First-principles data

At the GGA-PBE level, Co6InGe6 in P6/mmm shows a largest atomic spin magnetic moment of 0.000 Bohr magnetons.

According to LDA+U, Sr2CrPbO6 in Fm-3m, No. 225 (remark: doubtful: the smearing may have much effect on the result) has a net magnetization of 0.21 μB per atom.

At the r²SCAN+rVV10 level, SrZrC2I2 in Cm, No. 8 (+2.4% biaxial strain in the (001) plane) shows a calculated E_gap of 0.00 eV.

According to PET-MAD-S 1.6 (machine-learned potential), Ga2B3N3As2 in Cm, No. 8 has a formation energy from the elements of -0.21 eV atom⁻¹.

According to LDA, PbGe4Se3Te2 in R3m (remark: doubtful: it includes the strain energy of another functional's geometry) has a formation energy from the elements of -0.21 eV atom⁻¹.

At the LAK level, Zr3CN in R3c, No. 161 (+3.6% biaxial strain in the (0001) plane) shows an electronic DOS in a window of about ±0.2 eV centered on the Fermi energy of 0.777 states/eV per atom, an energy relative to the unstrained structure of 44.65 meV atom⁻¹ and an avg. in-plane stress (+ = tension) of 12.52 GPa.

According to GGA-PBE, wurtzite InSb in P63mc (+0.8% uniaxial strain along [1-100]) has an atomic volume of 36.7 Å³/atom. Experiment gives unstrained InSb (F-43m) a volume of 33.85 Å³/atom (diffraction).

According to rigid-ion Morse (force field), orthorhombic tridymite (SiO2) in C2221, No. 20 has an atomic volume of 15.2 Å³/atom. Measurements on it find a volume of 15.08 Å³/atom (diffraction).

At the rev-vdW-DF2 level, orthorhombic SiS2 shows a min. optical phonon freq. at Γ (imag. as negative) of 85.19 1/cm.

At the GGA-PBEsol level, SrPbZr2O6 in P4/mmm, No. 123 (remark: doubtful) shows an electron band mass of 0.83 mₑ.

According to WC, HfZrSi2 in P21/m, No. 11 (-0.5% biaxial strain in the (001) plane) has an atomic volume of 17.0 Å³/atom.

At the SevenNet-0 (machine-learned potential) level, CsYTi2O6 in P4/mmm shows a formation energy from the elements of -2.89 eV atom⁻¹.

At the MACE-MPA-0 (machine-learned potential) level, Cu3FeSb2 in P4mm, No. 99 shows an incompressibility of 86 GPa.

At the PBE+D3 level, Ga3AlP4 in Amm2, No. 38 (at 1.5 GPa) shows an atomic volume of 20.3 Å³/atom.

At the GGA-PBEsol level, O3-NaCoO2 in R-3m, No. 166 (-1.5% uniaxial strain along [0001]) shows an atomic volume of 9.2 Å³/atom.

According to GGA-PBE, Fe2CoPd in P4/mmm (-3.6% biaxial strain in the (001) plane) has a net magnetization of 1.85 μB per atom.

At the GGA-PBE level, IrNi3Si8 in Cmmm, No. 65 shows a formation energy from the elements of -0.39 eV atom⁻¹.

At the GGA-PBEsol level, ZrTi4N5 in C2/m, No. 12 (-3% uniaxial strain along [010]) shows an atomic volume of 9.7 Å³/atom.

At the GGA-PBEsol level, scheelite-type KRuO4 (+1.5% biaxial strain in the (110) plane) shows a calculated E_gap of 0.00 eV.

According to r²SCAN, Ga6AlP3As4 in R3m (+1.5% uniaxial strain along [11-20]) has a hole conductivity effective mass (directional harmonic mean) of 0.201 mₑ.

At the r²SCAN level, In2BSb3 in Imm2, No. 44 shows a D_calc of 5.844 g/cm3, a nearest-neighbor distance averaged over all atoms of 2.486 angstrom, a cell parameter a of 4.263 angstrom, a b of 12.94 angstrom, a cell length c of 6.242 angstrom and an average nearest-neighbor distance at the 4-coordinate B site of 2.374 angstrom.

According to LDA, SnTaSeTe3 in P3m1, No. 156 has an electronic DOS in a window of about ±0.2 eV centered on the Fermi energy of 0.824 states/eV per atom.

At the GGA-PBE level, Ba2ScTaO6 in P4/mmm, No. 123 (+1.5% biaxial strain in the (110) plane, other dimensions held) (remark: doubtful) shows a mean clamped-ion dielectric constant of 5.053 and a mean long-wavelength refractive index of 2.248.

According to GFN1-xTB (tight binding), Bi6TeSe5 in P3m1, No. 156 has an incompressibility of 57 GPa.